Lattice constant c: calculated and measured

Re2Al (I4/mmm). Calculations give 9.557 Å with MS2, 9.517 Å with LDA, 9.478 Å with PBE0, 9.646 Å with PBE, 9.472 Å with r²SCANh, 9.596 Å with vdW-DF-cx, 9.61 Å with PBEsol and 9.564 Å with r2SCAN. Experiment gives 9.58 Å (powder).

K2NiF4-type K2CoF4 (I4/mmm). Calculations give 12.98 Å with r2SCAN and 12.9 Å with PBEsol. In the lab it is 13.08 Å (tetragonal).

MgYAg (P-62m). Calculations give 4.106 Å with r2SCAN. Measurements give 4.138 Å.

ThRu3B2 (P6/mmm). Calculations give 3.074 Å with r2SCAN. Experiment gives 3.07 Å (diffraction).